Simulation summary

We ran DFT-PBEsol on Bi4Pt2Ni2Ti3 [C2] and found that its average volume per atom is 21 Å3/atom.
We ran BEEF-vdW on Ga3Hf [Fmmm] and found that its average volume per atom is 17 Å3/atom. When Ga3Hf (I4/mmm) is measured, the volume is 17.01 Å³/atom (diffraction).
We ran MS0 on Au4Sn3Sb [Pmm2] and found that its average volume per atom is 21 Å3/atom.
When MgCa2S3 [Immm] is calculated with PET-OMat-S+D3(BJ) (machine-learned potential), the average volume per atom is 21 Å3/atom.